DFT results

GGA-PBEsol gives SnGe7Si4 (P3m1) a lattice constant a of 3.994 Å, a lattice constant c of 19.80 Å, a density of 4.489 g/cm³ and a mean distance to the nearest neighbour of 2.434 Å.

GGA-PBE gives HfZrN2 (P-6m2) (+2.4% biaxial strain in the (0001) plane) a lattice constant a of 3.247 Å, a lattice constant c of 5.418 Å, a density of 9.991 g/cm³, a mean distance to the nearest neighbour of 2.307 Å, a shortest distance from Hf to its first shell of neighbours of 2.301 Å and a longest distance from Hf to its first shell of neighbours of 2.301 Å.

GGA-PBE predicts that CuRu2P2I2 (F-43m) has a lattice constant a of 10.62 Å, a density of 6.440 g/cm³, a mean distance to the nearest neighbour of 2.372 Å, a shortest distance from P to its first shell of neighbours of 2.312 Å and a longest distance from P to its first shell of neighbours of 2.424 Å.

PBE+D3(BJ) gives WMoS3Te (P3m1) (+1.5% biaxial strain in the (0001) plane) a lattice constant a of 3.279 Å, a lattice constant c of 12.45 Å, a density of 7.212 g/cm³, a mean distance to the nearest neighbour of 2.471 Å, a shortest distance from Mo to its first shell of neighbours of 2.408 Å and a longest distance from Mo to its first shell of neighbours of 2.706 Å.

GGA-PBEsol predicts that InAl2Sb3 (P3m1) has a lattice constant a of 4.443 Å, a lattice constant c of 10.88 Å, a density of 4.765 g/cm³, a mean distance to the nearest neighbour of 2.691 Å, a shortest distance from In to its first shell of neighbours of 2.770 Å and a longest distance from In to its first shell of neighbours of 2.815 Å.

GGA-PBE predicts that Zr2GeSiO8 (I-4) has a lattice constant a of 4.845 Å, a lattice constant c of 10.64 Å, a density of 5.465 g/cm³ and a mean distance to the nearest neighbour of 1.807 Å.

GGA-PBE gives Sc2In3AlN6 (Cm) (-3.6% biaxial strain in the (001) plane) a lattice constant a of 16.11 Å, a lattice constant b of 3.102 Å, a lattice constant c of 5.779 Å, a density of 6.558 g/cm³, a mean distance to the nearest neighbour of 2.146 Å and a shortest distance from Sc to its first shell of neighbours of 2.127 Å.

GGA-PBE gives PtNi2 (I4/mmm) (+0.8% uniaxial strain along [110]) a lattice constant a of 2.692 Å, a lattice constant c of 10.48 Å, a density of 13.67 g/cm³, a mean distance to the nearest neighbour of 2.522 Å, a shortest distance from Ni to its first shell of neighbours of 2.466 Å and a longest distance from Ni to its first shell of neighbours of 2.692 Å.

GGA-PBE gives Na3CuI4 (R-3m) a lattice constant a of 4.429 Å, a lattice constant c of 44.45 Å, a density of 4.224 g/cm³ and a mean distance to the nearest neighbour of 3.123 Å.

GGA-PBE predicts that Na6CTe (P-6m2) has a lattice constant a of 5.094 Å, a lattice constant c of 9.204 Å, a density of 2.228 g/cm³ and a mean distance to the nearest neighbour of 2.717 Å.

rev-vdW-DF2 gives SnNbTe4 (P-6m2) (at 4 GPa) a lattice constant a of 3.592 Å, a lattice constant c of 14.17 Å, a density of 7.572 g/cm³, a mean distance to the nearest neighbour of 2.914 Å and a mean distance from the Sn site to its 6 nearest neighbours of 3.046 Å.

r²SCAN predicts that In4YSc3N8 (P3m1) (-1% biaxial strain in the (11-20) plane) has a lattice constant a of 3.587 Å, a lattice constant c of 21.69 Å, a density of 5.406 g/cm³, a mean distance to the nearest neighbour of 2.133 Å, a shortest distance from Y to its first shell of neighbours of 2.184 Å and a longest distance from Y to its first shell of neighbours of 2.318 Å.

r²SCAN gives CoNiAl2 (P21) (-2% uniaxial strain along [100]) a lattice constant a of 4.474 Å, a lattice constant b of 4.586 Å, a lattice constant c of 4.596 Å, a density of 6.044 g/cm³, a mean distance to the nearest neighbour of 2.368 Å and a shortest distance from Al to its first shell of neighbours of 2.352 Å.

r2SCAN+D3(BJ) gives NbMo2WSe8 (Pmm2) a lattice constant a of 3.342 Å, a lattice constant b of 12.89 Å, a lattice constant c of 5.792 Å, a density of 7.324 g/cm³, a mean distance to the nearest neighbour of 2.535 Å and a shortest distance from Mo to its first shell of neighbours of 2.530 Å.

Experiment gives unstrained TiO2 (anatase, I41/amd) a = 3.784, c = 9.515 Å and a density of 3.84 g/cm³. GGA-PBEsol gives anatase (titanium dioxide) (-3% biaxial strain in the (110) plane) a lattice constant a of 3.780 Å, a lattice constant c of 9.277 Å, a density of 4.009 g/cm³, a mean distance to the nearest neighbour of 1.924 Å, a shortest distance from Ti to its first shell of neighbours of 1.924 Å and a longest distance from Ti to its first shell of neighbours of 1.961 Å.

GGA-PBEsol gives Si5Ge3Sn2 (R3m) (at 0.5 GPa) a lattice constant a of 3.985 Å, a lattice constant c of 50.21 Å, a density of 4.298 g/cm³, a mean distance to the nearest neighbour of 2.431 Å, a shortest distance from Ge to its first shell of neighbours of 2.391 Å and a longest distance from Ge to its first shell of neighbours of 2.627 Å.

r²SCAN gives PbCdSe2 (R-3m) (+3% biaxial strain in the (0001) plane) a lattice constant a of 4.311 Å, a lattice constant c of 39.98 Å, a density of 7.395 g/cm³, a mean distance to the nearest neighbour of 2.970 Å, a shortest distance from Se to its first shell of neighbours of 2.902 Å and a longest distance from Se to its first shell of neighbours of 3.085 Å.

GGA-PBEsol predicts that IrCu (P-6m2) (-1.5% uniaxial strain along [1-100]) has a lattice constant a of 2.629 Å, a lattice constant c of 4.289 Å, a density of 16.36 g/cm³, a mean distance to the nearest neighbour of 2.629 Å, a shortest distance from Cu to its first shell of neighbours of 2.629 Å and a longest distance from Cu to its first shell of neighbours of 2.672 Å.

PBE+U gives CdMnHf2O6 (Pmc21) a lattice constant a of 7.982 Å, a lattice constant b of 5.482 Å and a lattice constant c of 5.652 Å.

GGA-PBE predicts that NbRuB (P-62m) (+3% uniaxial strain along [11-20]) has a lattice constant a of 6.339 Å, a lattice constant c of 3.178 Å, a density of 9.082 g/cm³, a mean distance to the nearest neighbour of 2.357 Å, a shortest distance from Ru to its first shell of neighbours of 2.217 Å and a longest distance from Ru to its first shell of neighbours of 2.818 Å.

PBE+U gives Lu2Mn2O5 (Pbam) a lattice constant a of 6.148 Å, a lattice constant b of 11.48 Å and a lattice constant c of 3.395 Å.

GGA-PBEsol gives Ti2NiAl5 (P2) (at 8 GPa) a lattice constant a of 4.624 Å, a lattice constant b of 5.443 Å, a lattice constant c of 4.701 Å, a density of 4.252 g/cm³, a mean distance to the nearest neighbour of 2.614 Å and a shortest distance from Ti to its first shell of neighbours of 2.590 Å.

Experiment gives unstrained BiFeO3 (rhombohedral R3c) a density of 8.33 g/cm³ (powder, X-ray density, XRD Rietveld). Experiment gives unstrained BiFeO3 (rhombohedrally distorted perovskite, R3c) a = 3.965 Å (300 K). GGA-PBE predicts that rhombohedral bismuth ferrite (R3c) (+0.8% uniaxial strain along [0001]) (remark: not the ground state) has a lattice constant a of 5.561 Å, a lattice constant c of 13.96 Å, a density of 8.337 g/cm³, a mean distance to the nearest neighbour of 2.057 Å, a shortest distance from O to its first shell of neighbours of 1.983 Å and a longest distance from O to its first shell of neighbours of 2.062 Å.

When unstrained GdBi (rock salt, Fm-3m) is measured, a = 6.32 Å. GGA-PBEsol gives NaCl-type gadolinium bismuthide (+0.8% biaxial strain in the (111) plane) a lattice constant a of 6.310 Å, a density of 9.683 g/cm³, a mean distance to the nearest neighbour of 3.155 Å, a shortest distance from Bi to its first shell of neighbours of 3.155 Å, a longest distance from Bi to its first shell of neighbours of 3.155 Å and a strain normal to the (111) plane of -0.822 %.

GGA-PBEsol predicts that ZrTeSe4 (Cmmm) (at 1.5 GPa) has a lattice constant a of 9.010 Å, a lattice constant b of 9.072 Å, a lattice constant c of 3.928 Å, a density of 5.530 g/cm³, a mean distance to the nearest neighbour of 2.650 Å and a mean distance from the Zr site to its 6 nearest neighbours of 2.634 Å.

PBE+D3(BJ) gives NbWSe3Te (P3m1) (+1.5% biaxial strain in the (0001) plane) a lattice constant a of 3.437 Å, a lattice constant c of 12.90 Å, a density of 8.067 g/cm³, a mean distance to the nearest neighbour of 2.604 Å, a shortest distance from W to its first shell of neighbours of 2.566 Å and a longest distance from W to its first shell of neighbours of 2.568 Å.

GGA-PBE gives SnSi3O8 (Pmm2) a lattice constant a of 6.216 Å, a lattice constant b of 6.227 Å, a lattice constant c of 5.683 Å, a density of 4.997 g/cm³ and a mean distance to the nearest neighbour of 1.811 Å.

Experimentally, HfTiO4 (Pbcn) has a density of 7.21 g/cm³. GGA-PBEsol predicts that hafnium titanate (C2/m) has a lattice constant a of 12.64 Å, a lattice constant b of 3.863 Å, a lattice constant c of 6.738 Å, a density of 6.127 g/cm³, a mean distance to the nearest neighbour of 1.904 Å and a β of the conventional cell of 107.0 °.

In the lab, MnTiO3 (LiNbO3 structure (MnTiO3 II), R3c) at ambient pressure shows a = 5.205, c = 13.7 Å. In the lab, MnTiO3 (LiNbO3 structure (MnTiO3-II), R3c) at ambient pressure shows a density of 4.68 g/cm³. r²SCAN predicts that MnTiO3 (R3c) (at 8 GPa) has a lattice constant a of 5.121 Å, a lattice constant c of 13.55 Å, a density of 4.885 g/cm³, a mean distance to the nearest neighbour of 1.904 Å, a shortest distance from Mn to its first shell of neighbours of 2.057 Å and a longest distance from Mn to its first shell of neighbours of 2.225 Å.

PBE+U gives Pb3Cr2Ge4O14 (P1) a lattice constant a of 4.894 Å, a lattice constant b of 8.482 Å and a lattice constant c of 8.947 Å.

PBE+D3(BJ) gives TiMo2ReS8 (Imm2) a lattice constant a of 3.156 Å, a lattice constant b of 23.84 Å, a lattice constant c of 5.508 Å, a density of 5.470 g/cm³, a mean distance to the nearest neighbour of 2.388 Å and a shortest distance from Ti to its first shell of neighbours of 2.384 Å.

GGA-PBE gives NbRu3O8 (Cmmm) (-2% biaxial strain in the (100) plane) a lattice constant a of 6.744 Å, a lattice constant b of 6.650 Å, a lattice constant c of 5.705 Å, a density of 6.803 g/cm³, a mean distance to the nearest neighbour of 1.952 Å and a shortest distance from O to its first shell of neighbours of 1.900 Å.